At the PET-MAD-S 1.6 (machine-learned potential) level, In3Al2N4Sb (space group R3m) (at 1.5 GPa) shows an average volume per atom of 16.2 Å3/atom. According to HSE06, zincblende MgSe has a lattice parameter a of 5.946 Å, a D_calc of 3.264 g/cm3, an average distance from each atom to its closest neighbor of 2.575 Å, a minimum distance from Se to its nearest neighbors of 2.575 Å and a maximum distance from Se to its first-shell neighbors of 2.575 Å. As measured, MgSe (cubic) has a density of 4.2 g/cm³. According to r2SCAN, Ag3Sn (space group P63/mmc) (remark: doubtful: two programs disagree under PBEsol) has an optical constant n at 193 nm of 0.985. According to SevenNet-l3i5 (machine-learned potential), Ti2Cu3 (space group P4/nmm) (+3.38% shear strain between [100] and [001]) has an E_strained − E_unstrained of 2.776 meV/atom and a shear component of the stress tensor of 1.901 GPa. At the r2SCAN+rVV10 level, Sn3ZrSSe7 (space group Cm) shows a G_H of 18.93 GPa, an E_Hill of 47.45 GPa and an isotropic Poisson ratio (VRH) of 0.253. At the r2SCAN level, L12 TiIr3 (space group Pm-3m) (at 8 GPa) shows an average volume per atom of 13.9 Å3/atom. In experiments on TiIr3 (Pm-3m) at ambient pressure, the volume is 14.36 Å³/atom (diffraction). At the r2SCAN level, h-ZrRuP (space group P-62m) shows an average volume per atom of 15.2 Å3/atom. According to r2SCAN+D3(BJ), C2H8N2 (space group P21/c) (at 2 GPa) has an average volume per atom of 6.1 Å3/atom. In experiments on C2H8N2 (P21/c) at ambient pressure, the volume is 7.22 Å³/atom (296 K, diffraction). According to r2SCAN+D3(BJ), N (space group P21) (at 4 GPa) has a calculated energy gap of 6.65 eV. As measured, N2 (Pa-3) has an optical gap of 8.5 eV (film, 6 K, VUV absorption). At the HSE06 level, In4Pd6SnPb (space group C2/m) (-0.5% biaxial strain in the (100) plane) shows a mean density of states in a window of roughly ±0.4 eV centred on E_F of 0.244 states/eV per atom. At the r2SCAN+D3(BJ) level, MoF6 (space group P-31m) (at 0.5 GPa) shows an average volume per atom of 13.2 Å3/atom. Experiment gives MoF6 (Pnma) at ambient pressure a volume of 14.84 Å³/atom (diffraction). At the GFN1-xTB (tight binding) level, Cu6Sn (space group R-3m) shows an average volume per atom of 14.1 Å3/atom. According to r2SCAN, LaYSn2Sb2O12 (space group P31m) (+0.75% biaxial strain in the (0001) plane) (remark: doubtful) has a directionally averaged hole effective mass (harmonic mean) of 2.924 m₀. According to HSE06+D3(BJ), C6H6FNO (space group P21) has a calculated minimum direct band gap of 5.011 eV. According to HISS, V6WFe (space group Amm2) (+0.5% biaxial strain in the (001) plane) has a mean density of states in a window of roughly ±0.2 eV centred on E_F of 0.648 states/eV per atom, an E_strained − E_unstrained of 0.704 meV/atom and an average in-plane stress (tensile positive) of 1.502 GPa. At the PET-OMat-S (machine-learned potential) level, SrZnBiSb (space group I4/mmm) shows a G_H of 19.24 GPa, an E_Hill of 49.36 GPa, an elastic tensor component C11 of 72.54 GPa, an elastic tensor component C12 of 31.74 GPa, an elastic tensor component C13 of 25.88 GPa and an elastic tensor component C33 of 42.83 GPa. At the HSE06+BSE level, C11H17NO3 (space group P1) shows an electron–hole binding energy of the lowest direct excitonic state of 2.089 eV, a spectral position of the lowest-energy bright exciton of 4.030 eV and a refractive index at 589 nm including excitonic effects of 1.720. At the WC level, Li3PO4 (space group I-42m) shows a conduction-band effective mass of 0.62 m₀. At the HSE06+D3(BJ) level, C38H40Cl6N6O2S2 (space group P-1) (remark: doubtful) shows a conduction-band effective mass of 1.11 m₀. At the r2SCAN level, SnPd2Te3Se3 (space group P3m1) shows an average volume per atom of 25.1 Å3/atom. According to PBEsol, RbAgSiF6 (space group P312) has an average volume per atom of 17.2 Å3/atom. At the PET-OMat-S (machine-learned potential) level, Cs2FeSe2 (space group Ibam) (remark: without LO-TO splitting) shows an ω_max(Γ) of 214 cm⁻¹. At the LDA level, NbSe (space group P-6m2) (on the lattice of NbS) shows a mean density of states in a window of roughly ±0.2 eV centred on E_F of 0.566 states/eV per atom and a ⟨v_F⟩ of 5.664 10⁵ m/s. At the SevenNet-0 (machine-learned potential) level, VCo2Pt (space group P4/mmm) shows a frequency of the lowest Γ-point optical mode (negative values denote imaginary frequencies) of -79.16 cm⁻¹.